DFT results

HfTi$_{12}$Ge$_{11}$O$_{48}$ in Cmmm, No. 65 by r2SCAN → density 5.31 g/cm³, energy above competing phases 25 meV/atom
GdHf$_{16}$Ta(CN$_{2}$)$_{9}$N$_{18}$ in P3m1, No. 156 by r2SCANh → density 8.14 g/cm³, energy above competing phases 18 meV/atom
KCdZn2(BO3)2F in P-31c by an optimally tuned hybrid with spin-orbit coupling → computed band gap 6.31 eV
KLaHf$_{2}$Te$_{2}$O$_{12}$ in P$\bar{3}$, No. 147 by r2SCAN → mean surface energy of the equilibrium shape 0.60 J/m², share of the equilibrium shape on its main form of face 49 %, flatness of the equilibrium shape 2.95, elongation of the equilibrium shape 1, sphericity of the equilibrium shape 0.74, formation energy of a 5 nm particle -2.376 eV per atom
Li$_{2}$Ga$_{2}$Ge$_{2}$Si$_{8}$Se$_{2}$S in P$\bar{3}$m1, No. 164 by r2SCAN+rVV10 → density 3.35 g/cm³, cohesive energy 4.18 eV/atom
CsRb$_{2}$K(TeO$_{3}$)$_{2}$ in P$\bar{3}$, No. 147 by HSE06 → computed least direct gap 5.15 eV
Ag$_{3}$InF$_{6}$ in P$\bar{3}$1c, No. 163 by r2SCAN+rVV10 → density 6.35 g/cm³, energy above competing phases 59 meV/atom, cohesive energy 3.55 eV/atom
Ta$_{2}$O$_{5}$ in C2/m, No. 12 by HSE06 → volume 14.1 Å³ per atom [experiment: Ta2O5 (Pmmm): volume = 12.73 Å³/atom (diffraction)]
In$_{2}$Ga$_{4}$SeS$_{5}$ in Cc, No. 9 by r2SCAN+rVV10 → volume 23.7 Å³ per atom
Zn5In4Ga4S17 in I-4 by a fit to the RPA's screening (on r2SCAN's bands) → inverse range of the screening 1.25 Å⁻¹
Ti$_{5}$CN$_{4}$ in R$\bar{3}$m, No. 166, (10$\bar{1}$10)-oriented surface by r2SCAN → adsorption energy of whole NH3 in r2SCAN -0.70 eV
MgTiPt$_{2}$ in Fm$\bar{3}$m, No. 225 by r2SCAN → energy of formation -0.92 eV per atom